Simulation summary

compound, space group, system, expt., theory, remark, result
Y₄ScAs₅, "I4/m, #87", -, -, optB86b-vdW, -, DOS within ~0.4 eV of EF 0.126 states/eV per atom
Hf3Ge2, P4/mbm, "Mn substituting for Hf (6-fold site), 1 in 18", -, DFT-r2SCAN, -, energy of substitution 1.73 eV
Co₂Pt₂Ni₃, "R3m, #160", "(11-20) facet, 3.9 Å thick film", -, PBEsol+DMFT, -, largest long-lived d-shell local moment in the paramagnetic state 1.789 μB; max. instantaneous d moment 1.964 μB; quasiparticle mass enhancement factor m*/mb 4.328
Bi3SbSe6, P21/m, "(010) surface, 6.1 Å film", -, DFT-r2SCAN, doubtful: it includes the strain energy of another functional's geometry, surface formation energy 0.34 J m⁻²
Al, I4/mmm, "Bi substituting for Al, 1 in 36", -, DFT-r2SCAN, -, "a-axis length 2.858 Å; c 4.026 Å; ⟨dNN⟩ (dopant site, 12-fold coordination) 2.983 Å; per-atom volume change ΔV/V0 3.323 %"
Zr₃SnO₈, "Immm, #71", -, -, DFT-HSE06, -, mean nearest-neighbour (NN) distance of zirconium for a coordination number of 6 2.099 Å
MgIn₂Po₄, "I-42m, #121", "(101) facet, 17.1 Å thick film", -, HISS, doubtful: it includes the strain energy of another functional's geometry, surface formation energy 0.32 J m⁻²
merenskyite (palladium ditelluride), -, "Cl_Te, 1 in every 36 substituted", -, HISS, -, DOS within ~0.4 eV of EF 0.364 states/eV per atom
Ag₈Al, "I4/mmm, #139", "(100) facet, 4.3 Å thick film", -, DFT-r2SCAN, doubtful, DOS within ~0.2 eV of EF 0.220 states/eV per atom
Cu2HgSnS3Te, Cm, "As substituting for S (site 2 of 2), 1 in 12", -, DFT-r2SCAN, -, energy of substitution 0.98 eV
CoCu₃Sn₆, "P2₁/c, #14", "(001) facet, 9.1 Å thick film", -, PET-OMat-S (machine-learned potential), -, surface formation energy 0.75 J m⁻²
Ge11Si, P-4m2, "neutral Ge interstitial, 24-atom cell", -, DFT (LDA), -, computed energy separation between the highest filled and lowest empty states 0.000 eV
ordered Ta₀.₅Nb₀.₅MoSe₄, "Cm, #8", -, -, rev-vdW-DF2, -, volume per atom 21.1 Å³/atom
Ba₂UCuO₆, "I4/m, #87", "(100) facet, 11.4 Å thick film", -, DFT-PBEsol, -, average nearest-neighbor distance ⟨dNN⟩ 2.090 Å; slab thickness d between the centres of the outermost atoms 10.61 Å; min. internuclear distance 1.801 Å
Sc₃Pt₂, "P-3m1, #164", -, -, DFT-PBEsol, -, E_f -1.04 eV atom⁻¹
Sr₄Zn, "I4/mmm, #139", -, -, DFT-PBEsol, -, bulk elastic modulus 17 GPa
CrIr5, Amm2, "(110) surface, 3.4 Å film", -, DFT-PBEsol, -, DOS within ~0.2 eV of EF 1.292 states/eV per atom; spin polarization P close to the Fermi level 7.05 %; highest spin moment of any atom 2.044 μB
Fr₂TaSCl₅, "I4mm, #107", "neutral V_Fr, 36-atom supercell, referenced to the pure elements", -, DFT-PBEsol, -, E_f 4.84 eV
Mg₂BN₂Br, -, "film with its surfaces parallel to the (010) planes, thickness of about 10 Å, with substitution of the outermost B by Ga", -, optB86b-vdW, -, E_vac − E_VBM 5.14 eV
hexagonal BTO, "P6₃/mmc, #194", "Se_O (site 1 of 2), 1 in every 18 substituted", -, DFT-HSE06, -, energy of substitution 4.56 eV
silver aluminium sulfide, "Pna2₁, #33", "Se_S (site 2 of 2), 1 in every 16 substituted", "undoped AgAlS2 (I-42d): band gap 3.13 eV (single crystal, room-temperature gap)", DFT-r2SCAN, -, computed largest eigenvalue gap in the neighborhood of the Fermi level 2.580 eV; computed energy separation between the highest filled and lowest empty states 2.580 eV
KZrF₅, "Immm, #71", -, -, GW (G0W0@r2SCAN), -, computed direct band gap 10.76 eV
Hf₂ZrS₄Se₂, -, nanosheet, -, DFT-HSE06, -, EA 4.92 eV
CoPd₅, "Cmmm, #65", -, -, HSE03, -, net magnetic moment μ 0.67 Bohr magnetons per atom